Compound	Space group	Case	measured	Method	Remark	Result
Ti2NbVO8	P2/m	-	-	rMS-RPBEl	-	density of states within about 0.4 eV of the Fermi level 0.214 states/eV per atom; spin polarisation near the Fermi level 68.30 %; largest spin moment on one atom 1.649 μB
tetragonal Ca₄Cu₈SnGeAs₆	I4̄2m	-	-	HSE03	-	density of states within about 0.4 eV of the Fermi level 0.228 states/eV per atom
W2Mo2CrC5	Cm	-	-	PBEsol	-	density of states within about 0.4 eV of the Fermi level 0.237 states/eV per atom; energy relative to the Amm2 order with 25% unlike pairs -3.926 meV/atom
orthorhombic MgAg₂TeSe₄	Imma	Imma-type order, 62% pairs of dissimilar atoms	-	WC	-	density of states within about 0.4 eV of the Fermi level 0.427 states/eV per atom
monoclinic Ti₆C₅S	C2/m	9 GPa	-	PBEsol	-	density of states within about 0.4 eV of the Fermi level 0.291 states/eV per atom
rhombohedral Ge₅Si₂C₇	R3m	-	-	rev-vdW-DF2	-	density of states within about 0.4 eV of the Fermi level 0.177 states/eV per atom
rhombohedral SnGe₃Si₁₀	R3m	-	-	PBEsol	-	density of states within about 0.4 eV of the Fermi level 0.101 states/eV per atom
Nb3Si5C8	P3m1	-	-	HSE06	-	density of states within about 0.4 eV of the Fermi level 0.265 states/eV per atom
orthorhombic Cu₃AsSe₄	Pmm2	-	-	PBEsol	-	density of states within about 0.4 eV of the Fermi level 0.524 states/eV per atom; energy relative to the I-42m order 48.79 meV/atom
orthorhombic Y₂Ni₈SiGe	Immm	(001)-plane biaxial strain: +2%	-	SCAN+rVV10	-	density of states within about 0.4 eV of the Fermi level 0.634 states/eV per atom
tetragonal Nb₁₂MoW₃	I4/mmm	+1% biaxial (001) strain at constant perpendicular cell length	-	PBEsol	-	density of states within about 0.4 eV of the Fermi level 1.112 states/eV per atom; energy relative to the unstrained cell 4.090 meV/atom; mean in-plane stress, positive in tension 4.516 GPa
tetragonal Ni₈CuRhAl₁₀	I4/mmm	+4.5% biaxial (001) strain at constant perpendicular cell length	-	r2SCAN	-	density of states within about 0.4 eV of the Fermi level 0.442 states/eV per atom; energy relative to the unstrained cell 51.13 meV/atom; mean in-plane stress, positive in tension 13.59 GPa
Au8AgPb2	C2/m	-	-	BLYP	-	density of states within about 0.4 eV of the Fermi level 0.311 states/eV per atom
monoclinic Ir₂Ga₅	C2/c	ε_[010] = -2%, uniaxial	-	PBEsol	-	density of states within about 0.4 eV of the Fermi level 0.191 states/eV per atom; energy relative to the unstrained cell 3.685 meV/atom; uniaxial stress, positive in tension -3.702 GPa
trigonal Nb₃WSi₂C₆	P3m1	[112̄0]–[0001] shear strain: +3%	-	PBEsol	doubtful: the average over energy may be far from the value at the Fermi level itself, and can even change the other way	density of states within about 0.4 eV of the Fermi level 0.446 states/eV per atom
NpGa3	P4/mmm	-	NpGa3 (Pm-3m): ordered moment 1.5 μB (for Np, Mössbauer spectroscopy)	HSEsol	not the ground state	density of states within about 0.4 eV of the Fermi level 0.628 states/eV per atom; largest spin moment on one atom 3.339 μB